Calculated properties

Crystal	Symmetry	Case	Method	Result	experimental value
Mo2S3Te	P3m1, #156	uniaxial strain ε = +1% along [11-20]	rVV10	length of lattice vector a 3.308 Å; unit-cell parameter c 12.84 Å; volumetric mass density 5.638 g/cc; avg. NN distance r_NN 2.495 Å; minimum first-shell distance around Mo 2.434 Å; longest Mo–neighbour distance in the first coordination sphere 2.744 Å	-
iron(III) vanadate	Cmcm, #63	-	PBEsol	length of lattice vector a 5.620 Å; unit-cell parameter b 8.214 Å; unit-cell parameter c 6.102 Å; volumetric mass density 4.027 g/cc; avg. NN distance r_NN 1.750 Å; minimum first-shell distance around V 1.676 Å	a = 5.628, b = 8.272, c = 6.112 Å (on the paper's own axes); FeVO4 (P-1): density = 3650 kg/m³
HfMoN2	P-6m2, #187	under biaxial strain of +1.5% in the (0001) plane	PBEsol	length of lattice vector a 3.022 Å; unit-cell parameter c 5.447 Å; volumetric mass density 11.66 g/cc; avg. NN distance r_NN 2.194 Å; minimum first-shell distance around Hf 2.255 Å; longest Hf–neighbour distance in the first coordination sphere 2.255 Å	-
BeCd2HgTe4	Pm, #6	under biaxial strain of +1.5% in the (010) plane	PBE	length of lattice vector a 6.525 Å; unit-cell parameter b 4.431 Å; unit-cell parameter c 9.157 Å; volumetric mass density 5.926 g/cc; avg. NN distance r_NN 2.681 Å; minimum first-shell distance around Hg 2.870 Å	-
FeAl2F9	P-3m1, #164	-	PBE+U	length of lattice vector a 5.264 Å; unit-cell parameter c 6.473 Å	-
PtNi3Ga4	R3	+1% biaxial strain in the (0001) plane	PBE	length of lattice vector a 6.786 Å; unit-cell parameter c 8.187 Å; volumetric mass density 9.920 g/cc; avg. NN distance r_NN 2.454 Å; minimum first-shell distance around Ni 2.442 Å; longest Ni–neighbour distance in the first coordination sphere 2.982 Å	-
zinc telluride	-	-	PBEsol	length of lattice vector a 6.069 Å; volumetric mass density 5.735 g/cc; avg. NN distance r_NN 2.628 Å; minimum first-shell distance around Zn 2.628 Å; longest Zn–neighbour distance in the first coordination sphere 2.628 Å	a = 6.1 Å (cubic), density = 5.72 g/cm³ (zincblende, 300 K)
CuInSe2	Pmn21	-2% biaxial strain in the (010) plane	PBE	length of lattice vector a 4.108 Å; unit-cell parameter b 8.516 Å; unit-cell parameter c 5.726 Å; volumetric mass density 5.576 g/cc; avg. NN distance r_NN 2.469 Å; minimum first-shell distance around Se 2.399 Å	unstrained CuInSe2 (chalcopyrite, I-42d): density = 5.77 g/cm³
SnReS4	P3m1, #156	pressure: 1 GPa	rev-vdW-DF2	length of lattice vector a 3.513 Å; unit-cell parameter c 11.23 Å; volumetric mass density 5.991 g/cc; avg. NN distance r_NN 2.486 Å; minimum first-shell distance around Re 2.425 Å; longest Re–neighbour distance in the first coordination sphere 2.429 Å	-
W3Ag	P2/m, #10	-	PBE	length of lattice vector a 5.353 Å; unit-cell parameter b 4.501 Å; unit-cell parameter c 5.606 Å; volumetric mass density 16.65 g/cc; avg. NN distance r_NN 2.681 Å; conventional unit cell angle β 103.1 degrees	-
Hf2N	P42/mnm	-	PBEsol	length of lattice vector a 5.289 Å; unit-cell parameter c 3.221 Å; volumetric mass density 13.68 g/cc; avg. NN distance r_NN 2.210 Å; minimum first-shell distance around N 2.210 Å; longest N–neighbour distance in the first coordination sphere 2.221 Å	-
Si2CGe	Cm	+1% biaxial strain in the (010) plane	PBEsol	length of lattice vector a 12.72 Å; unit-cell parameter b 3.414 Å; unit-cell parameter c 6.182 Å; volumetric mass density 3.848 g/cc; avg. NN distance r_NN 2.046 Å; minimum first-shell distance around Ge 2.282 Å	-